Calculated properties

## Ba3GeS4 (space group P4/mmm)
HSE06 results
calculated band gap E$_{g}$: 1.96 eV

## Li$_{2}$ZnSiTe$_{4}$ (space group #82)
r²SCAN results
effective mass of electrons: 0.76 m_e

## CdGa$_{7}$ (space group #225)
BLYP results
mean atomic volume: 22.0 A^3/atom

## SnGeSb (space group #164)
PET-MAD-S 1.6 (machine-learned potential) results
remark: without LO-TO splitting
highest Γ-point phonon frequency: 238 1/cm

## TiPt$_{2}$S$_{2}$Se$_{4}$ (space group #156)
r2SCAN+rVV10 results
N(E) within ~0.2 eV of E$_{F}$: 0.223 states/eV per atom

## cubic perovskite LaScO3 (space group Pm-3m)
r²SCAN results
mean atomic volume: 13.3 A^3/atom
experimental value: LaScO3 (Pnma): volume = 13.31 Å³/atom (diffraction)

## Pd8SeS (space group P-4), +1.6% uniaxial strain along [100]
SevenNet-l3i5 (machine-learned potential) results
strain energy per atom: 1.229 meV per atom
uniaxial tensile stress (negative in compression): 1.554 GPa

## RbBaHgBi (space group #216)
HSE06 results
calculated band gap E$_{g}$: 1.07 eV

## ordered Cd$_{0.8}$Zn$_{0.2}$Se$_{0.6}$S$_{0.2}$Te$_{0.2}$ (space group #5), Imm2 order with 20% unlike pairs
Stillinger-Weber (force field) results
relative energy vs. the Imm2 ordering with 40% heteroatomic pairs: 4.753 meV per atom

## ordered In$_{0.5}$Ga$_{0.5}$Sb (space group #123), +1% uniaxial strain along [110]
PET-OMat-S (machine-learned potential) results
strain energy per atom: 0.817 meV per atom
uniaxial tensile stress (negative in compression): 0.968 GPa

## C$_{4}$HN$_{5}$ (space group #14), +1% uniaxial strain along [100]
rVV10 results
effective mass of electrons: 2.56 m_e

## CaCrF$_{6}$ (space group #148)
HSE06 results
remark: doubtful: it relaxed to a cell whose proportions differ from the given one's by over 8%
mean atomic volume: 16.4 A^3/atom
experimental value: volume = 14.54 Å³/atom (diffraction)

## α-quartz GeO2 (space group P3121), -2% uniaxial strain along [0001]
r²SCAN results
mean atomic volume: 13.5 A^3/atom
experimental value: unstrained GeO2 (P3121): volume = 13.54 Å³/atom (298 K, diffraction)

## Ga$_{8}$P$_{2}$As$_{4}$BiSb (space group #121)
PBEsol results
mean atomic volume: 23.7 A^3/atom

## In2SnO (space group P63/mmc)
PBEsol results
mean atomic volume: 20.1 A^3/atom

## Li$_{8}$AgAuBr$_{6}$ (space group #71)
PET-OMAD-S (machine-learned potential) results
heat of formation: -1.18 eV per atom

## Ag$_{3}$Cu$_{5}$ (space group #10), -1.5% biaxial strain in the (001) plane
r²SCAN results
distance from Ag to its farthest first-shell neighbor: 2.792 angstrom
out-of-plane strain normal to (001): 2.456 %

## GeZrO$_{3}$ (space group #160)
PBEsol results
remark: doubtful
harmonic mean of the directional hole effective masses: 1.419 m_e

## Sr$_{3}$Ga (space group #123)
LDA results
heat of formation: -0.20 eV per atom

## Sr$_{2}$Au$_{6}$In (space group #225)
r²SCAN results
heat of formation: -0.58 eV per atom

## La$_{5}$Ag$_{4}$Cd (space group #123), +2% biaxial strain in the (001) plane
PBEsol results
remark: doubtful
strain energy per atom: 1.958 meV per atom

## Mg$_{2}$GdAg (space group #139)
HSE06 results
compression modulus: 47 GPa

## hcp Ar (space group #194)
SevenNet-l3i5+D3(BJ) (machine-learned potential) results
mean atomic volume: 40.9 A^3/atom

## YAu$_{4}$In (space group #65)
PET-OMat-S (machine-learned potential) results
compression modulus: 100 GPa

## Ti$_{3}$HfC$_{3}$ (space group #63)
r²SCAN results
N(E) within ~0.4 eV of E$_{F}$: 0.383 states/eV per atom
polycrystalline shear modulus in the Voigt-Reuss-Hill approximation: 141.1 GPa
aggregate Young's modulus Y (VRH): 345.7 GPa
Poisson's ratio ν$_{H}$ in the Hill approximation: 0.225
polycrystalline longitudinal elastic wave velocity v$_{l}$: 7.531 km s⁻¹
S-wave velocity of the polycrystalline material: 4.486 km s⁻¹

## cubic PbHfO3 (space group Pm-3m)
PBEsol results
mean atomic volume: 13.9 A^3/atom
experimental value: PbHfO3 (Pbam): volume = 14.12 Å³/atom (diffraction)

## Ru$_{6}$CoAg (space group #200)
PBEsol results
heat of formation: 0.59 eV per atom

## AmOI, atomically thin sheet
rev-vdW-DF2+U+SOC results
magnetization M: 1.89 μ_B/atom

## C$_{4}$H$_{3}$ClN$_{2}$ (space group #14)
HSE06+D3(BJ) results
calculated band gap E$_{g}$: 4.43 eV

## NiB$_{2}$O$_{4}$ (space group #15), spins parallel
SOGGA results
largest on-site spin moment: 1.587 μB

## PbMg$_{2}$Se$_{2}$Te (space group #71), +0.75% uniaxial strain along [001]
B3PW91 results
calculated band gap E$_{g}$: 1.47 eV

## 2H-LiTaS2 (space group P63/mmc), -1% uniaxial strain along [1-100]
HSE06@PBE results
calculated direct gap E$_{g}$,dir: 2.062 eV